Calculated properties

Mg3CdTe4 (P-43m); M11; calculated min. direct gap 6.989 eV [expt.: Mg3CdTe4 (alloy, F-43m): band gap = 2.8 eV (film)]
LiAgPtSn (F-43m); PBEsol; formation energy -0.44 eV per atom
RhTiZr2 (P4/mmm); GAM; DOS near E_F (about ±0.2 eV) 1.361 states/eV per atom; Fermi-surface average of v_F 2.499 10⁵ m/s
As2La3Se (Immm), keeping the La3As2S lattice; r2SCAN; minimum optical phonon frequency ω_min at the Γ point (imaginary modes negative) 88.01 cm-1
Ru4TiV3 (P4/mmm); MACE-MPA-0 (machine-learned potential); C44 90.03 GPa; Poisson's ratio from the Hill-averaged bulk and shear moduli 0.360; longitudinal wave speed c_L in a polycrystal 5.956 km/s; polycrystalline transverse sound velocity 2.787 km/s; θ_D from the mean sound velocity 389.1 K
AlGa3Se6 (P1), keeping the AlGa3S6 lattice; B3LYP; calculated min. direct gap 2.366 eV
rhombohedral BaTiO3 (R3m), at 8 GPa; PBEsol; C33 352.3 GPa; C44 80.93 GPa; Poisson's ratio from the Hill-averaged bulk and shear moduli 0.276; longitudinal wave speed c_L in a polycrystal 7.011 km/s; polycrystalline transverse sound velocity 3.901 km/s; θ_D from the mean sound velocity 564.3 K [expt.: BaTiO3 (P4mm) at ambient pressure: longitudinal speed of sound = 5.64 km/s, transverse speed of sound = 3160 m/s (298 K, poled ceramic, constant D (piezoelectrically stiffened)); BaTiO3 (tetragonal, P4mm) at ambient pressure: Poisson's ratio = 0.332 (polycrystal, 293 K)]
CoNiRh8 (P2/m); PBEsol+DMFT; calculated bandgap energy 0.00 eV